DFT results

α-Ti, -1.2% (10-10) biaxial strain | HISS | calculated VBM–CBM gap 0.00 eV; vs observed: unstrained Ti (P63/mmc): band gap = 0 eV (a metal, no gap)